In7GaP2As6 [Pmm2] by r²SCAN => a 4.244 Å, b-axis lattice constant 8.492 Å, c-axis length 12.01 Å, density ρ 5.316 g/cm^3, mean nearest-neighbour distance 2.558 Å, minimum first-shell coordination distance d_min of As 2.478 Å
Y2Pd2In intermetallic [P4/mbm, no. 127] by r²SCAN => electronic DOS in a window of about ±0.2 eV centered on the Fermi energy 0.474 states/eV per atom
TaNbCo4 [P-6m2] by HSE12s => calculated bandgap energy 0.00 eV
MoS2Te2Ti [P-6m2, no. 187], +2.25% biaxial strain in the (0001) plane by HSE => net spin moment 0.01 μB per atom
TaSnSe4 [P-3m1] by LDA => electronic DOS in a window of about ±0.2 eV centered on the Fermi energy 0.378 states/eV per atom
Ca2CO4 [Pnma], on the lattice of Ca2SiO4 by r²SCAN => conduction-band effective mass 0.69 m_0
AsCs2PSr2 [P4mm, no. 99], -2.25% biaxial strain in the (001) plane, other dimensions held by PBE0 => calculated bandgap energy 2.63 eV
C14H24CoN2O15As4 [C2/c, no. 15] by optB88-vdW+U => largest atomic spin magnetic moment 2.771 μ_B
strontium palladium bismuth antimonide Sr4Pd8Bi3Sb [Fmm2, no. 42], -3% biaxial strain in the (010) plane by GGA-PBEsol => electronic DOS in a window of about ±0.4 eV centered on the Fermi energy 0.481 states/eV per atom, total energy per atom referenced to zero strain 12.82 meV/atom, average in-plane stress (σ_xx + σ_yy)/2 (tensile > 0) -2.937 GPa
copper nickel oxide CuNiO2 [I4122, no. 98], +1% biaxial strain in the (100) plane by HSE => V/N 10.3 Å³ per atom
Au4CuGa intermetallic [Cmmm, no. 65] by MACE-MPA-0 (machine-learned potential) => V/N 16.7 Å³ per atom
tantalum iron silicide Ta2FeSi2 [P4/mbm, no. 127], at 4 GPa by r²SCAN => V/N 13.9 Å³ per atom
vanadium chromium boride VCrB4 [Pmma, no. 51] by r²SCAN => bulk modulus B_0 259 GPa
RuPt4Ni3 intermetallic [I4/mmm, no. 139] by BEEF-vdW => net spin moment 0.43 μB per atom
Mo2Ru [P-3m1] by MACE-MPA-0 (machine-learned potential) => V/N 15.1 Å³ per atom
Cd3Mg3Se2Te4 [Cm, no. 8] by r²SCAN (remark: doubtful: it includes the strain energy of another functional's geometry) => formation energy from the elements -0.88 eV per atom
lanthanum cobalt germanide LaCoGe [P4/nmm, no. 129], on the lattice of LaCoSi by r²SCAN => net spin moment 0.12 μB per atom
CaNiO3Pt3S5 [Cm, no. 8] by HISS (remark: not the ground state) => net spin moment 0.15 μB per atom
Cd4Sb2Te [I4/mmm, no. 139] by r²SCAN => V/N 32.8 Å³ per atom
palladium sulfide Pd2S3 [R-3m, no. 166] by PBEsol+DMFT => calculated bandgap energy 0.00 eV
D019 Fe3Ga, +1% uniaxial strain along [0001] by LDA => V/N 11.1 Å³ per atom [lab value: unstrained Fe3Ga (Pm-3m): volume 12.67 Å³/atom (diffraction)]
AgGaS2 [P3m1] by OFR2 => V/N 18.5 Å³ per atom [lab value: AgGaS2 (I-42d): volume 21.30 Å³/atom (diffraction)]
HfZrVSe6 [P312] by OFR2 => electronic DOS in a window of about ±0.2 eV centered on the Fermi energy 0.448 states/eV per atom, spin polarization ratio near the Fermi energy 79.72 %, largest atomic spin magnetic moment 1.382 μ_B
ZrMo2O8 (zirconium(IV) molybdate) [P-3m1, no. 164] by TM => conduction-band effective mass 0.85 m_0
Co3Pt2Pd2Ni intermetallic [P-4m2, no. 115] by r²SCAN => net spin moment 1.08 μB per atom
CdCs2HSb [P21/m, no. 11] by PET-OMat-S (machine-learned potential) => softest optical mode frequency at q = 0 (negative if unstable) 26.44 cm-1
Li2TeCl6 [P-31m], +4.5% uniaxial strain along [1-100] by r²SCAN+D3(BJ) => calculated direct gap E_g,dir 2.830 eV
Ta (tantalum metal) [R-3m, no. 166] by r²SCAN+rVV10 => electronic DOS in a window of about ±0.2 eV centered on the Fermi energy 1.259 states/eV per atom, Fermi velocity averaged over the Fermi surface 3.857 10⁵ m/s
tungsten molybdenum oxide W3MoO12 [I4mm, no. 107] by evGW@r²SCAN => calculated direct gap E_g,dir 1.483 eV
Al4AsGaSb4 [Cm, no. 8] by HSE12s => calculated direct gap E_g,dir 1.650 eV
Al2GeO6Zn [P-3m1, no. 164] by SevenNet-l3i5+D3(BJ) (machine-learned potential) => polycrystalline shear modulus in the Voigt-Reuss-Hill approximation 50.28 GPa, polycrystalline Young's modulus (Hill) 127.5 GPa, C11 291.5 GPa, C12 128.4 GPa, C13 35.81 GPa, C33 71.88 GPa
copper bismuth scandium selenide Cu2BiScSe4 [Amm2, no. 38] by vdW-DF-cx => calculated bandgap energy 0.27 eV